Calculated properties

- Hf3CN2 in C2/m, C2/m order with 44% unlike pairs: TPSS (remark: doubtful: it includes the strain energy of another functional's geometry) ΔHf -1.66 eV atom⁻¹
- Sr2Ge3Se8 in C2/m, no. 12: DFT-PBEsol electronic DOS in a window of about ±0.4 eV centered on the Fermi energy 0.328 states/eV per atom
- V2NbSi in Ama2, no. 40, -0.5% biaxial strain parallel to (100): DFT-r2SCAN a-axis length 4.895 Å, b-axis lattice constant 6.774 Å, cell length c 6.761 Å, theoretical density 6.604 g cm⁻³, average nearest-neighbour interatomic distance 2.434 Å, shortest V–neighbor distance in the first coordination shell 2.317 Å
- V4TaZr in Cm, no. 8: DFT-HSE06 volume per atom 15.5 Å³ per atom
- MgAl2O4 spinel in Fd-3m, -1% biaxial strain in the (110) plane: r2SCANh theoretical Eg (direct) 7.176 eV
- CuIrNb2Ti2 in P4/mmm, no. 123: AM05 (remark: doubtful: it includes the strain energy of another functional's geometry) ΔHf -0.23 eV atom⁻¹
- C6H5FN2 in P-1, at 1.5 GPa: rVV10 volume per atom 9.2 Å³ per atom
- sodium chloride in R3m, no. 160, +3% biaxial strain parallel to (11-20): mBJ theoretical Eg (direct) 8.932 eV [experiment: unstrained NaCl (NaCl type, Fm-3m): band gap 8.5 eV]
- α-quartz silica in P3221, no. 154, sheared by +3% between the [0001] and [11-20] axes: MVS theoretical Eg (direct) 7.291 eV [experiment: unstrained SiO2 (P42/mnm): optical gap 8.75 eV (single crystal, 290 K, optical absorption threshold)]
- AgNiRh2Co2 in Amm2, no. 38, constrained to the Co2Cu2NiAg lattice: DFT-r2SCAN electronic DOS in a window of about ±0.2 eV centered on the Fermi energy 0.663 states/eV per atom, spin polarisation near the Fermi level -53.31 %, largest atomic spin magnetic moment 2.044 Bohr magnetons
- PtV3B4 in Pmmm, no. 47, -3% biaxial strain parallel to (001): PET-OMAD-S (machine-learned potential) E(ε) − E(0) 19.92 meV atom⁻¹, mean in-plane stress (negative in compression) -11.79 GPa
- H8NC3Cl in P21/c, no. 14, under uniaxial strain of +1.2% in the [010] direction: DFT-r2SCAN hole effective mass mh* harmonically averaged over directions 3.303 m_0